| compound | space group | system | measured | theory | result |
|---|---|---|---|---|---|
| CaF$_2$ | Fm$\bar{3}$m | +0.5% uniaxial strain along [111] | unstrained CaF2 (Fm-3m): smallest direct gap = 12.1 eV (far-UV reflectance) | DD-r²SCANH | calculated smallest direct gap 12.96 eV |
| HfTa4C4P | I4/mmm | - | - | PBEsol | volume 12.2 Å^3/atom |